DFT results

Within r2SCAN, LiFeAs [P63mc] is found to have a largest atomic moment of 2.97 μB, a magnetisation of 0.00 T, a size of the spin polarisation at Fermi level of 0.0 % and a lead of parallel spins over the best other order of -123.6 meV per magnetic atom.
Within PBEsol+DMFT at 600 K, paramagnetic, Mn5O8 [C2/m, No. 12] (double counting: following, kelvin: 600) is found to have a paramagnet's gap by DMFT of 2.6 eV, a paramagnet's largest lasting local moment along one axis by DMFT of 4.8 μB and a largest instantaneous local moment along one axis by DMFT of 4.83 μB.
W11Mo2C13 [P-6m2, No. 187] was studied in r2SCAN, where its energy of formation equals -0.17 eV/atom.
HfNiGe [Pnma] was studied in r2SCAN, where its bulk modulus equals 172 GPa.
Within r2SCAN, Y5Mg9Ga4 [Amm2] is found to have a volume of 23.4 Å³/atom.
perovskite YRuO3 was studied in r2SCAN, where its density equals 6.91 g/cm³, its energy above competing phases equals 76 meV/atom and its cohesive energy equals 6.23 eV/atom.
Within DD-r2SCANH with spin-orbit coupling, Na2Li3AuS3 [Aem2, No. 39] is found to have a theoretical band gap of 3.49 eV.
Within PBE, Sr2CuO2Br [R-3m, No. 166] is found to have a net moment of 0.00 μB/atom.
Within r2SCANh, CaCuO2Br [P2221, No. 17] is found to have a net moment of 0.00 μB/atom.
RbKMnCl5 [Pmmm, No. 47] was studied in r2SCAN+U, where its net moment equals 0.00 μB/atom.
Be(OH)2 [P212121] was studied in PBE, where its volume equals 7.5 Å³/atom. As measured, it has a volume of 7.36 Å³/atom (50 K, diffraction).
Within r2SCAN, LaPdGa [Pnma, No. 62] is found to have a density of 8.03 g/cm³, an energy above competing phases of -27 meV/atom, a cohesive energy of 4.51 eV/atom and a states at Fermi level of 0.45 per eV per atom.